{"compound": "BN", "space_group": "#187", "method": "PBE0@PBE", "theoretical band gap [eV]": 6.4, "observed": "optical gap = 6.04 eV (deep-UV cryogenic micro-photoluminescence of the exciton)"}
{"compound": "InGaN2", "space_group": "P3m1", "system": "+3% biaxial strain in the (11-20) plane", "method": "revPBE+D3(BJ)", "theoretical band gap [eV]": 0.0, "observed": "In0.5Ga0.5N (alloy, wurtzite, P63mc): band gap = 1.75 eV (film, 295 K, optical absorption)"}
{"compound": "AlPd2Ti2P", "space_group": "#160", "method": "GW (G₀W₀@PBE)", "theoretical band gap [eV]": 0.8}
{"compound": "Sc2GeSiO7", "space_group": "Cm", "system": "-0.8% biaxial strain in the (001) plane", "method": "HSE06 hybrid DFT", "theoretical band gap [eV]": 6.6}